DFT results

Task: estimate the DFT (r2SCAN) result for Pt (Fm-3m).
Answer: average volume per atom 15.3 Å3/atom
In experiments on it, the volume is 15.08 Å³/atom (diffraction).